When MgNb2V2O8 (C2) is calculated with r2SCAN+U, the linear pressure coefficient of E_g is 5.4 meV/GPa, the calculated ∂E_g/∂(ln V) is -0.43 eV, the calculated hydrostatic deformation potential of the lowest direct gap (dE/d ln V) is -0.39 eV, the volume scaling exponent of the magnetic moment is 0.18 and the bulk modulus under hydrostatic loading is 79.9 GPa. When Cu3In3SiSe8 (P-4) is calculated with r2SCAN+rVV10, the linear pressure coefficient of E_g is 45.0 meV/GPa, the calculated ∂E_g/∂(ln V) is -2.42 eV, the calculated hydrostatic deformation potential of the lowest direct gap (dE/d ln V) is -2.42 eV and the bulk modulus under hydrostatic loading is 53.8 GPa. When Ag6TaNbS8 (P-4m2) is calculated with r2SCAN+rVV10, the linear pressure coefficient of E_g is -0.4 meV/GPa, the calculated ∂E_g/∂(ln V) is 0.01 eV and the bulk modulus under hydrostatic loading is 26.2 GPa. When Na2CeBr6 (R-3) is calculated with r2SCAN+rVV10, the linear pressure coefficient of E_g is -61.4 meV/GPa, the calculated ∂E_g/∂(ln V) is 0.79 eV, the calculated hydrostatic deformation potential of the lowest direct gap (dE/d ln V) is 0.78 eV and the bulk modulus under hydrostatic loading is 12.8 GPa. When Ca3Hf2ZrN6 (C2/m) is calculated with r²SCAN, the linear pressure coefficient of E_g is -9.7 meV/GPa, the calculated ∂E_g/∂(ln V) is 1.74 eV, the calculated hydrostatic deformation potential of the lowest direct gap (dE/d ln V) is 2.23 eV and the bulk modulus under hydrostatic loading is 179 GPa. We ran r²SCAN on Rb2Zn3(P2O7)2 (P21) and found that its linear pressure coefficient of E_g is 60.9 meV/GPa, its calculated ∂E_g/∂(ln V) is -2.36 eV, its calculated hydrostatic deformation potential of the lowest direct gap (dE/d ln V) is -2.78 eV and its bulk modulus under hydrostatic loading is 38.8 GPa. We ran r²SCAN on Ag2ZnF8 (P21/c) and found that its linear pressure coefficient of E_g is -49.1 meV/GPa, its calculated ∂E_g/∂(ln V) is 1.59 eV, its calculated hydrostatic deformation potential of the lowest direct gap (dE/d ln V) is 1.23 eV and its bulk modulus under hydrostatic loading is 32.3 GPa. When MnBO3 (P-1) is calculated with r2SCAN+U, the linear pressure coefficient of E_g is -9.5 meV/GPa, the calculated ∂E_g/∂(ln V) is 1.48 eV, the calculated hydrostatic deformation potential of the lowest direct gap (dE/d ln V) is 2.75 eV, the volume scaling exponent of the magnetic moment is 0.21 and the bulk modulus under hydrostatic loading is 155 GPa. We ran r²SCAN on Ca3Si9B36C (R3m) and found that its linear pressure coefficient of E_g is -8.5 meV/GPa, its calculated ∂E_g/∂(ln V) is 1.42 eV, its calculated hydrostatic deformation potential of the lowest direct gap (dE/d ln V) is 1.16 eV and its bulk modulus under hydrostatic loading is 168 GPa. Measurements on CuBr (F-43m) find a bulk modulus of 36.6 GPa (powder, high-pressure neutron diffraction). When CuBr-IV (P4/nmm) is calculated with r2SCAN+rVV10, the linear pressure coefficient of E_g is -21.5 meV/GPa, the calculated ∂E_g/∂(ln V) is 0.49 eV, the calculated hydrostatic deformation potential of the lowest direct gap (dE/d ln V) is 0.49 eV and the bulk modulus under hydrostatic loading is 22.8 GPa. When Sr2Pb2ErCu3O8 (P4/mmm) is calculated with r²SCAN (remark: 4f levels left out; 4f moments left out), the linear pressure coefficient of E_g is -1.5 meV/GPa, the calculated ∂E_g/∂(ln V) is 0.17 eV, the calculated hydrostatic deformation potential of the lowest direct gap (dE/d ln V) is -3.30 eV, the volume scaling exponent of the magnetic moment is 0.28 and the bulk modulus under hydrostatic loading is 114 GPa. We ran r²SCAN on PdF4 (Fdd2) and found that its linear pressure coefficient of E_g is 7.5 meV/GPa, its calculated ∂E_g/∂(ln V) is -0.25 eV, its calculated hydrostatic deformation potential of the lowest direct gap (dE/d ln V) is -0.49 eV and its bulk modulus under hydrostatic loading is 33.2 GPa.